Simulation summary

anisotropic Eliashberg theory in PBEsol predicts that YRhGeH in P4/nmm, tetragonal has a superconducting transition temperature from anisotropic Eliashberg theory of 0.8 K.

r²SCAN+rVV10 predicts that RbAgTe in P4/nmm, tetragonal has a volume per atom of 32.1 Å³/atom.

r²SCAN+D4 predicts that ScBr3 in R-3, rhombohedral has a volume per atom of 30.6 Å³/atom.

HSE06+D3 predicts that SbOCl in P2_1/m, monoclinic has a theoretical minimum vertical gap between the valence and conduction bands of 3.10 eV, a ρ of 4.51 g/cm3 and a decomposition energy (negative if stable) of 22 meV atom⁻¹. When SbOCl (P21/c) is measured, the density is 4.36 g/cm³ (single crystal, X-ray density from cell, X-ray diffraction).

r2SCAN predicts that SrAu4As2 in R-3m has a ρ of 11.54 g/cm3, a decomposition energy (negative if stable) of 125 meV atom⁻¹, a cohesive energy of 3.37 eV/atom and a DOS at EF of 0.14 per eV per atom.

r²SCAN+rVV10 predicts that TaPdPt2 in Pmmn, orthorhombic has a ΔEf of -0.73 eV/atom.

r2SCAN gives Na3TbTl4 in I-4m2, tetragonal a ρ of 8.29 g/cm3, a decomposition energy (negative if stable) of -7 meV atom⁻¹ and a DOS at EF of 0.39 per eV per atom.

r2SCAN gives NaZnF3 in R3c a ΔEf of -2.76 eV/atom. Measurements on NaZnF3 (Pnma) find a formation enthalpy of -1341 kJ/mol (powder, 298 K, quantitative DTA of the reaction NaF + ZnF2).

PBEsol predicts that Cs4CdC16 in P-3m1, trigonal (wavelength: 633, thickness: 10) has an a* of 39, a b* value of 15, a chroma √(a*² + b*²) of 42, a fraction of incident solar radiation absorbed by a flat surface of 56 %, a visible light transmission (VLT) at 10 nm film thickness of 90 % and a width of the spectral range with hyperbolic behavior of 0.00 eV.

r2SCAN predicts that CaHg2P2 in P-3m1 has a ρ of 7.33 g/cm3, a cohesive energy of 2.38 eV/atom and a DOS at EF of 0.011 per eV per atom.

HSE06 predicts that NaNbO2 in P63/mmc has a static k value of 10.5.

r2SCAN predicts that SnB5O7F3 in Cmc2_1, orthorhombic has a theoretical minimum vertical gap between the valence and conduction bands of 5.57 eV.

r²SCAN+rVV10 gives BaMgH2F2 in Cmc2_1, orthorhombic (remark: without LO-TO splitting) a top zone-centre optical mode of 1289 cm-1.

r²SCAN+D4 gives Hg3SiSe2F6 in P-3m1, trigonal a ρ of 7.44 g/cm3 and a decomposition energy (negative if stable) of -124 meV atom⁻¹.

r2SCAN predicts that KIO3 in Pna2_1, orthorhombic has a ρ of 4.00 g/cm3 and a cohesive energy of 3.12 eV/atom. As measured, KIO3 (P1) has a density of 3.9 g/cm³ (293 to 298 K).

r²SCAN+rVV10 predicts that Na3(BF4)F2 in I-4, tetragonal has a net magnetic moment μ of 0.00 μB/atom.

r²SCAN+rVV10 gives KNa5H5F in Pmmn a ΔEf of -0.71 eV/atom.

HSE06 predicts that NaLuO2 in R-3m has a theoretical bandgap of 5.59 eV.

HSE06 predicts that LiCaN in F-43m, cubic has a theoretical minimum vertical gap between the valence and conduction bands of 3.52 eV.

the Bethe-Salpeter equation (on r²SCAN's bands) gives RbAsS2 in Cc a BSE binding energy of the lowest singlet exciton of 0.918 eV, an energy offset ΔE of the lowest optically bright exciton from the lowest singlet state of 0.000 meV, a total oscillator strength of the lowest bright exciton of 1.34 per nm³, a lowest bright exciton oscillator strength for optimally polarised light of 4.0 per nm³ and an exciton singlet–triplet splitting of 297.6 meV.

HSE06 gives AgSbCl6 in R-3, rhombohedral a theoretical minimum vertical gap between the valence and conduction bands of 2.21 eV.

r2SCAN gives Ba8HfSn7O24 in P4/mmm, tetragonal a net magnetic moment μ of 0.00 μB/atom.

r2SCAN predicts that Mg2Hg2Al in P3 (no spin) has a ΔEf of -0.13 eV/atom.

HSE06 predicts that Li2CaCeF8 in I-4, tetragonal has a theoretical bandgap of 4.86 eV.